DFT results

Within HSE06, tetragonal TlInTe2 in I4/mcm is found to have a calculated least direct gap of 1.20 eV. the barium vanadium oxide Ba3V4O13 in C2/c, no. 15 was studied in HSE06, where its calculated least direct gap equals 4.74 eV. Within LAK, tetragonal TlS in I4/mcm, no. 140 is found to have a calculated least direct gap of 1.72 eV. Experiment gives TlS (TlS II, α-NaFeO2 type, R-3m) an optical gap of 1.0 eV (298 K, metastable high-pressure phase, measured at ambient pressure; approximate, ±0.1 eV, optical absorption). RbBiGeS4 in P21/c was studied in BEEF-vdW, where its calculated least direct gap equals 2.19 eV. K2Mg(CO3)2 in R-3m was studied in optB86b-vdW, where its calculated least direct gap equals 4.10 eV. Sr3Cr2O8 in R-3m was studied in r²SCANh, where its calculated least direct gap equals 1.55 eV. AgIO3 in Pca2_1, no. 29 was studied in BLYP, where its calculated least direct gap equals 2.35 eV. In experiments on AgIO3 (Pca21), the band gap is 3.4 eV (approximate value). the calcium aluminum oxide Ca12Al14O33 in I-4, no. 82 was studied in r²SCANh, where its calculated least direct gap equals 2.98 eV. Experiment gives Ca12Al14O33 (I-43d) a band gap of 7.0 eV (stoichiometric insulating C12A7, approximate). Within LC-ωPBE, cubic Sc2O3 (based on the r2SCAN crystal structure) is found to have a calculated least direct gap of 11.25 eV. When it is measured, the band gap is 6.3 eV. Within PBE0, Bi3O4Cl in C2/c, no. 15 is found to have a calculated least direct gap of 4.39 eV. Within PBEsol, Ba5Nb4O15 in P-3m1 is found to have a calculated least direct gap of 2.79 eV. Experimentally, it has a smallest direct gap of 3.9 eV (powder, diffuse reflectance). the europium bismuth tungsten oxide EuBiW2O9 in Pnma, no. 62 was studied in HSE06+D3, where its calculated least direct gap equals 2.92 eV. helvite (Be3Mn4Si3O12S) was studied in r2SCAN, where its calculated least direct gap equals 3.46 eV. Within HSE06, NaCl-type SrTe is found to have a calculated least direct gap of 3.27 eV. Measurements on it find a smallest direct gap of 3.6 eV (optical spectroscopy). LiGaS2 in Pna21 was studied in optB88-vdW, where its calculated least direct gap equals 2.88 eV. In experiments on LiGaS2 (Pna21), the band gap is 4.15 eV. Within PBE+D3, orthorhombic ZnGeN2 is found to have a calculated least direct gap of 1.79 eV. In the lab, it shows a band gap of 3.2 eV (powder, diffuse reflectance at room temperature). Within rev-vdW-DF2, Cs2CO3 in P2_1/c, no. 14 is found to have a calculated least direct gap of 3.42 eV. schafarzikite (FeSb2O4) was studied in HSE06+D3 (remark: D3 may have made this false), where its calculated least direct gap equals 1.78 eV. Within B3LYP, ErBiW2O9 in Pnma (remark: 4f levels left out) is found to have a calculated least direct gap of 4.73 eV. perovskite CaSnO3 was studied in HSE06, corrected for spin-orbit coupling, where its calculated least direct gap equals 4.32 eV. the thallium mercury selenide Tl2Hg3Se4 in C2/c, no. 15 was studied in RPBE (remark: it relaxed far from the starting structure), where its calculated least direct gap equals 1.89 eV. In the lab, it shows an optical gap of 1.57 eV (at an unstated temperature). Within G0W0@HSE06, Cs2CdGe3Se8 in P2_12_12_1, no. 19 (structure from r2SCAN with the rVV10 vdW correction) is found to have a calculated least direct gap of 3.14 eV. In the lab, it shows a band gap of 2.49 eV (orthorhombic). Within an optimally tuned hybrid with spin-orbit coupling, trigonal SbI3 (structure from r2SCAN with the rVV10 vdW correction) is found to have a calculated least direct gap of 2.65 eV. In experiments on it, the band gap is 2.3 eV. Within r²SCAN+D4, Na2MnGe2Se6 in I4/mcm, no. 140 is found to have a calculated least direct gap of 1.63 eV. the silver telluride AgTe in Pnma, no. 62 was studied in HSEsol, where its calculated least direct gap equals 0.81 eV. Measurements on it find a band gap of 0.73 eV (orthorhombic). Within r²SCANh, K2Zn(CN)4 in Fd-3m, no. 227 is found to have a calculated least direct gap of 7.59 eV. Within DD-r²SCANH with spin-orbit coupling, the barium thorium selenide Ba3ThSe7 in Imm2, no. 44 (structure from r2SCAN with the rVV10 vdW correction) is found to have a calculated least direct gap of 2.12 eV. Within QSGW, the cadmium chloride CdCl2 in R-3m, no. 166 (structure from r2SCAN with the rVV10 vdW correction) is found to have a calculated least direct gap of 7.09 eV. In the lab, it shows a band gap of 6.4 eV (single crystal, near-normal-incidence reflectance). Ba5Ta4O15 in P-3m1 was studied in r²SCANh, where its calculated least direct gap equals 4.48 eV. HgIn2S4 thiospinel was studied in optB86b-vdW, where its calculated least direct gap equals 0.60 eV. As measured, it has a smallest direct gap of 1.75 eV (optical reflection). Within HSEsol, MoSi2-type OsAl2 is found to have a calculated least direct gap of 2.09 eV. Within QSGW with the vertex, defect chalcopyrite HgIn2Te4 (structure from r2SCAN with the rVV10 vdW correction) is found to have a calculated least direct gap of 1.51 eV. Experimentally, it has a band gap of 0.86 eV (defect chalcopyrite (uncertain), 298 K).